## CoPt2NiSi4 [Pm], +6.75% shear strain between [001] and [010]
DFT-PBEsol results
density of states within about 0.2 eV of the Fermi level: 0.265 states/eV per atom
energy relative to the unstrained cell: 21.70 meV/atom
shear stress: 7.723 GPa

## SbTe4 [P4/mcc]
revPBE results
remark: doubtful
density of states within about 0.2 eV of the Fermi level: 0.357 states/eV per atom

## CuZn3 [P63/mmc]
DFT-PBE results
density of states within about 0.2 eV of the Fermi level: 0.217 states/eV per atom

## TiCoCuNi [P4mm]
r²SCAN+rVV10 results
remark: doubtful
density of states within about 0.2 eV of the Fermi level: 0.491 states/eV per atom
mean Fermi velocity: 2.572 10⁵ m/s
spin polarisation near the Fermi level: 10.60 %

## ZrRuSi [P-62m], at 12 GPa
DFT (LDA) results
remark: doubtful
density of states within about 0.2 eV of the Fermi level: 0.429 states/eV per atom

## MnFePt3Ni3 [P-4m2], on the lattice of MnFeCo3Ni3
WC results
density of states within about 0.2 eV of the Fermi level: 1.200 states/eV per atom
spin polarisation near the Fermi level: 1.12 %
largest spin moment on one atom: 2.571 μB

## PtRuNi2Si4 [Pm], +1.6% biaxial strain in the (001) plane
DFT (r2SCAN) results
density of states within about 0.2 eV of the Fermi level: 0.300 states/eV per atom
energy relative to the unstrained cell: 6.342 meV/atom
mean in-plane stress, positive in tension: 4.739 GPa

## B2 LiAu
RPBE results
density of states within about 0.2 eV of the Fermi level: 0.231 states/eV per atom

## Zr2AgCu3 [P3m1]
optB86b-vdW results
density of states within about 0.2 eV of the Fermi level: 0.644 states/eV per atom

## WReS4 [P-6m2]
r²SCAN+D3(BJ) results
density of states within about 0.2 eV of the Fermi level: 0.579 states/eV per atom

## HfMoN2 [P-3m1], +1.6% biaxial strain in the (11-20) plane
revTPSS results
density of states within about 0.2 eV of the Fermi level: 0.274 states/eV per atom
mean Fermi velocity: 3.581 10⁵ m/s

## CaCu5-type LaCo5 [P6/mmm], -0.5% uniaxial strain along [1-100]
DFT-PBEsol results
density of states within about 0.2 eV of the Fermi level: 1.582 states/eV per atom
spin polarisation near the Fermi level: -79.80 %
largest spin moment on one atom: 1.446 μB
energy relative to the unstrained cell: 0.075 meV/atom
uniaxial stress, positive in tension: -0.427 GPa
measured: unstrained LaCo5 (P6/mmm): ordered moment = 1.76 μB (for Co, 293 K, time-of-flight neutron powder diffraction)

## TiW [Cmmm], -1% biaxial strain in the (001) plane
DFT-PBEsol results
density of states within about 0.2 eV of the Fermi level: 1.374 states/eV per atom
mean Fermi velocity: 4.126 10⁵ m/s
energy relative to the unstrained cell: 2.693 meV/atom
mean in-plane stress, positive in tension: -2.978 GPa

## AuSn8Sb [C222]
DFT-PBE results
density of states within about 0.2 eV of the Fermi level: 0.548 states/eV per atom

## CaF2-type PtIn2, on the lattice of PtSn2
DFT (r2SCAN) results
density of states within about 0.2 eV of the Fermi level: 0.377 states/eV per atom
mean Fermi velocity: 11.56 10⁵ m/s

## TaSSe [R3m]
rVV10 results
density of states within about 0.2 eV of the Fermi level: 0.816 states/eV per atom
mean Fermi velocity: 2.531 10⁵ m/s

## ZrMn2 [Fd-3m]
DFT-PBEsol results
density of states within about 0.2 eV of the Fermi level: 1.085 states/eV per atom
spin polarisation near the Fermi level: 37.34 %
largest spin moment on one atom: 0.815 μB

## Be3In [P-6m2], on the lattice of Be3Al
LDA+SOC results
density of states within about 0.2 eV of the Fermi level: 0.255 states/eV per atom
mean Fermi velocity: 9.499 10⁵ m/s

## Ti3Sn [Pm-3m], +1.5% uniaxial strain along [001]
SCAN results
density of states within about 0.2 eV of the Fermi level: 1.211 states/eV per atom
mean Fermi velocity: 1.932 10⁵ m/s

## Sc2YN3 [P-3m1], -1% biaxial strain in the (0001) plane
DFT (LDA) results
density of states within about 0.2 eV of the Fermi level: 0.034 states/eV per atom

## Ga4C [P-43m]
PBEsol+D3(BJ) results
density of states within about 0.2 eV of the Fermi level: 0.316 states/eV per atom

## ordered Ta0.25Nb0.75N [P-6m2], -1.6% uniaxial strain along [11-20]
DFT-PBE results
density of states within about 0.2 eV of the Fermi level: 0.191 states/eV per atom
energy relative to the unstrained cell: 4.497 meV/atom
uniaxial stress, positive in tension: -8.382 GPa

## Ba2TiTaO6 [P4/mmm], -3% biaxial strain in the (110) plane, other dimensions held
DFT-PBEsol results
density of states within about 0.2 eV of the Fermi level: 0.197 states/eV per atom
mean in-plane stress, positive in tension: -15.94 GPa

## MgW [Cmmm], +1.5% biaxial strain in the (001) plane
DFT (LDA) results
density of states within about 0.2 eV of the Fermi level: 0.545 states/eV per atom
mean Fermi velocity: 4.966 10⁵ m/s
energy relative to the unstrained cell: 8.926 meV/atom
mean in-plane stress, positive in tension: 5.836 GPa